DFT results

Crystal & Symmetry & System & Theory & Remark & Result & experimental value \\
\hline
Nb3Ga2 & P4/mbm & - & LDA & - & volume per atom 16.0 Å^3/atom & volume 16.77 Å³/atom (diffraction) \\
SrCoSb & P63/mmc & - & PBEsol+SOC & doubtful & DOS within ~0.2 eV of EF 1.105 states/eV per atom & - \\
Cd3Zn2Te4Se & Cm & at 1.5 GPa & SG4 & - & me* 0.07 m0 & - \\
LaFe2AlO6 & P4/mmm & - & r²SCAN & - & formation enthalpy -1.89 eV atom⁻¹ & - \\
CsVN2 & Fd-3m & - & HSE06 & - & calculated bandgap energy 1.26 eV & - \\
V2Pb & I4/mmm & - & PET-OMat-S (machine-learned potential) & - & volume per atom 17.0 Å^3/atom & - \\
SrZrIrAl & F-43m & - & PBEsol & - & bulk modulus K 116 GPa & - \\
Ni3AuC & Pm-3m & on the lattice of Ni3AuO & SOGGA & - & total magnetic moment per atom 0.12 μB/atom & - \\
ZrTiIr4Cu2 & P4/mmm & at 6 GPa & SevenNet-l3i5 (machine-learned potential) & doubtful: it relaxed to a cell whose proportions differ from the given one's by over 8% & volume per atom 14.5 Å^3/atom & - \\
RbNbP2O8 & C2/m & - & SCAN & - & calculated minimum direct band gap 3.376 eV & - \\
Pb6S2SeTe3 & Pmmm & - & HSE06 & - & volume per atom 31.3 Å^3/atom & - \\
orthorhombic GeSe & - & +0.75% uniaxial strain along [010] & GW (G₀W₀@r²SCAN) & - & calculated minimum direct band gap 1.393 eV & unstrained GeSe (Pnma): smallest direct gap 1.15 eV (single crystal, room-temperature absorption) \\
ReNi7 & Fm-3m & - & r²SCAN & - & total magnetic moment per atom 0.46 μB/atom & - \\
CN6O & Pnma & - & LDA & doubtful: the differences between the cells may be largely numerical noise or rounding & me* 3.09 m0 & - \\
Li2Lu2Pd2PbSi & R3m & - & r²SCAN & - & volume per atom 17.4 Å^3/atom & - \\
MgZn3Cd2S2Se4 & Cm & - & r²SCAN & - & volume per atom 24.1 Å^3/atom & - \\